First-principles data

Q: What does PBE give for Rb2CrF6 [Fm-3m]?
A: The mean atomic volume is 17.9 Å³ per atom.
In the lab, it shows a volume of 17.20 Å³/atom (diffraction).

Task: estimate the SevenNet-l3i5 (machine-learned potential) result for In3PAs2 [I-4m2].
Answer: mean atomic volume 28.6 Å³ per atom